Simulation summary

At the LDA level, cubic vanadium nitride shows a density of states within about 0.2 eV of the Fermi energy of 0.788 states/eV per atom and a mean carrier speed at the Fermi energy of 4.727 10⁵ m/s.
According to r2SCAN, Ba2BiNbO6 [P4/mmm] has a density of states within about 0.2 eV of the Fermi energy of 0.107 states/eV per atom.
According to PBE, InMnO3 (indium manganese oxide) [P6_3/mmc] (spins ferromagnetic) has a density of states within about 0.2 eV of the Fermi energy of 0.175 states/eV per atom, a DOS spin polarization near E_F of 4.94 % and a maximum local spin moment of 3.479 μB. As measured, InMnO3 (P63cm) has an ordered moment of 3.25 μB (for Mn, at 1.5 K, by neutron diffraction, on a powder).
At the PBEsol level, CaMn2SbBi [P3m1] (-0.8% uniaxial strain along [11-20]) (remark: doubtful) shows a density of states within about 0.2 eV of the Fermi energy of 0.337 states/eV per atom.
At the PBE+D3 level, zinc tin nitride [P-6m2] shows a density of states within about 0.2 eV of the Fermi energy of 0.261 states/eV per atom and a mean carrier speed at the Fermi energy of 2.857 10⁵ m/s.
According to r2SCAN, intermetallic Pt2AgZn [P4/mmm] has a density of states within about 0.2 eV of the Fermi energy of 0.307 states/eV per atom and a mean carrier speed at the Fermi energy of 10.02 10⁵ m/s.
According to LDA, NbMo2CrN4 (niobium molybdenum chromium nitride) [P2/m] (+1.5% biaxial strain in the (100) plane) has a density of states within about 0.2 eV of the Fermi energy of 0.554 states/eV per atom and a maximum local spin moment of 0.000 μB.
At the PBEsol level, Bi2RuFeO6 (bismuth ruthenium iron oxide) [R3] (+0.5% biaxial strain in the (0001) plane) shows a density of states within about 0.2 eV of the Fermi energy of 0.671 states/eV per atom, a DOS spin polarization near E_F of 20.79 %, a maximum local spin moment of 3.601 μB, an E(ε) − E(0) of 0.447 meV/atom and a direction-averaged in-plane stress σ_ip (positive for tension) of 1.210 GPa.
At the PBEsol level, rhodium aluminide [P3m1] shows a density of states within about 0.2 eV of the Fermi energy of 0.700 states/eV per atom, a mean carrier speed at the Fermi energy of 4.639 10⁵ m/s, a ħω_p (directional average) of 5.941 eV, an intraband plasma energy for polarisation parallel to the basal plane of 6.786 eV, an unscreened plasma frequency along c of 3.711 eV and a ρ_0λ averaged over transport directions of 7.726 10⁻¹⁶ Ω m².
According to r2SCAN, ordered Mg0.5Hg0.5Se [P4/mmm] (at 1.5 GPa) has a density of states within about 0.2 eV of the Fermi energy of 0.237 states/eV per atom and a mean carrier speed at the Fermi energy of 5.921 10⁵ m/s.
At the r2SCAN level, Ba2ZrTaO6 (barium zirconium tantalum oxide) [P4/mmm] shows a density of states within about 0.2 eV of the Fermi energy of 0.222 states/eV per atom.
At the PBEsol level, intermetallic MnCoAgSn [F-43m] (+1.6% uniaxial strain along [111]) shows a density of states within about 0.2 eV of the Fermi energy of 0.785 states/eV per atom, a mean carrier speed at the Fermi energy of 3.794 10⁵ m/s, a DOS spin polarization near E_F of -37.69 % and a maximum local spin moment of 3.453 μB.
According to PBE, Li [Im-3m] has a density of states within about 0.2 eV of the Fermi energy of 0.479 states/eV per atom, a mean carrier speed at the Fermi energy of 8.401 10⁵ m/s, a ħω_p (directional average) of 6.717 eV and a ρ_0λ averaged over transport directions of 9.437 10⁻¹⁶ Ω m². Experimentally, it has a plasma energy of 6.4 eV (by fitting optical data).
At the PBE level, intermetallic Ti3Ru2Al3 [Pmm2] shows a density of states within about 0.2 eV of the Fermi energy of 0.811 states/eV per atom, a DOS spin polarization near E_F of -2.93 % and a maximum local spin moment of 0.243 μB.
According to PBEsol, Ag2As2S3Te3 [Cm] (+1% biaxial strain in the (001) plane) has a density of states within about 0.2 eV of the Fermi energy of 0.340 states/eV per atom.
At the PBEsol level, Pb4As (lead arsenide) [I4/mmm] (+4.5% shear strain between [100] and [001]) shows a density of states within about 0.2 eV of the Fermi energy of 0.505 states/eV per atom, an E(ε) − E(0) of 3.788 meV/atom and a stress in shear of 0.983 GPa.